Calculated properties

We ran r²SCAN50 on MgAu2O4 [I41/a] and found that its theoretical band gap is 6.17 eV.

When La2Y2O4TeSe [Amm2] (+1% biaxial strain in the (001) plane) is calculated with HSE, the theoretical band gap is 2.81 eV.

When lanthanum diselenide [Pma2] is calculated with LAK, the theoretical band gap is 0.62 eV. Measurements on LaSe2 (P21/c) find a band gap of 1.06 eV (film, optical transmission).

When Ba$_{2}$CaSnTe$_{4}$ [P2/m] (same cell size and shape as Sr$_{2}$CaSnTe$_{4}$) is calculated with HSE, the theoretical band gap is 1.60 eV.

We ran HSE on Ca2Ag3In [Cm] and found that its theoretical band gap is 0.00 eV.

When Bi$_{4}$Ga$_{4}$InP [R3m] (same cell size and shape as InGa$_{4}$PSb$_{4}$) is calculated with WC, the theoretical band gap is 0.00 eV.

We ran r²SCAN on In$_{3}$GaAlSb$_{5}$ [R3m] (+4.5% shear, axes [0001] and [1-100]) and found that its theoretical band gap is 0.00 eV.

We ran HSEsol on niobium monoarsenide [R3m] (same cell size and shape as ZrAs) and found that its theoretical band gap is 0.00 eV. In experiments on unstrained NbAs (I41md), the band gap is 0 eV (metallic, no gap).

We ran HSE on Ag$_{2}$BGaO$_{4}$ [I-4] (ε$_{biax}$ = +1.5% in the (001) plane) and found that its theoretical band gap is 2.01 eV.

We ran GGA-PBEsol on Al$_{2}$Cu$_{6}$GaMg$_{3}$ [C2/m] and found that its theoretical band gap is 0.00 eV.

When AgC$_{3}$Cu$_{2}$N$_{3}$S$_{3}$ [Cm] is calculated with HSE03, the theoretical band gap is 3.08 eV.

We ran evGW0@r²SCAN on Ag2CdSnSTe3 [Cm] (-3% uniaxial strain along [010]) and found that its theoretical band gap is 0.53 eV.

When RuW3CN3 [P-6m2] is calculated with HSE, the theoretical band gap is 0.00 eV.

When Cl$_{7}$RbSc$_{2}$ [Cmmm] (ε$_{biax}$ = +1.5% in the (001) plane) is calculated with DD-PBE0, the theoretical band gap is 5.02 eV.

We ran r²SCAN on Mn2PtNi9 [P-3m1] and found that its theoretical band gap is 0.00 eV.

We ran HSE on Ba2IrZnN [P4/mmm] (+2% uniaxial strain along [110], other dimensions held) and found that its theoretical band gap is 0.00 eV.

We ran HISS on LiRu$_{2}$Si [Fm-3m] (same cell size and shape as LiCo$_{2}$Si) and found that its theoretical band gap is 0.00 eV.

We ran B1WC on Tl3In2P3S3 [Pmm2] and found that its theoretical band gap is 0.97 eV.

We ran HISS on BZr$_{2}$ [R3m] and found that its theoretical band gap is 0.00 eV.

When BBaLiSe$_{3}$ [C2/m] (6 GPa) is calculated with HSE, the theoretical band gap is 1.82 eV.

We ran LDA on Al$_{2}$O$_{6}$W [P-31m] and found that its theoretical band gap is 2.21 eV.

We ran HSE on Ge$_{8}$TaV$_{2}$W [P-1] and found that its theoretical band gap is 0.00 eV.

When Ag$_{10}$AuPt [Fmmm] (+3% biaxial strain parallel to (100), zero out-of-plane strain) is calculated with HSEsol, the theoretical band gap is 0.00 eV.

When HfPtSr [P4/nmm] is calculated with HSE12s, the theoretical band gap is 0.00 eV.